DFT results

rhombohedral CdTe2Zn (space group No. 160), [1-100]–[11-20] shear strain: +2.25% / HSE06@PBE / calculated smallest direct gap 1.474 eV
SnSi4Ge5 (space group I-4) / HSEsol / calculated smallest direct gap 1.761 eV
monoclinic Al6Ga2NP7 (space group No. 8) / PBE+D3 / calculated smallest direct gap 0.595 eV
monoclinic GeN4Si2 (space group No. 6) / DFT (LDA) / calculated smallest direct gap 3.628 eV
orthorhombic F2Ge (space group No. 19), uniaxial strain ε = +3% along [001] / HSE06@PBE / calculated smallest direct gap 5.571 eV
tetragonal Ga2Te5 (space group No. 87) / r²SCAN+D4 / calculated smallest direct gap 1.271 eV [measured: Ga2Te5 (I4/m): smallest direct gap 1.36 eV (film, optical absorption corrected for scattering)]
tetragonal N2ScY (space group No. 123) / DFT-HSE06 / calculated smallest direct gap 0.949 eV
rhombohedral Ga4SSe2Te (space group No. 160), uniaxial strain ε = -0.75% along [11-20] / PBE+D3(BJ) / calculated smallest direct gap 0.319 eV
monoclinic BaO3Ti (space group No. 6) / GW (G0W0 from PBE) / calculated smallest direct gap 3.870 eV [measured: BaO3Ti (P4mm): smallest direct gap 3.05 eV (298 K, optical absorption)]
double perovskite O6Sr2WZn (space group No. 14) / DFT (LDA) / calculated smallest direct gap 3.127 eV
orthorhombic As6B5Ga (space group No. 25), uniaxial strain ε = -2% along [001] / HSE06@PBE / calculated smallest direct gap 1.045 eV
rhombohedral CdHgS2 (space group No. 160) / DFT-HSE06 / calculated smallest direct gap 1.035 eV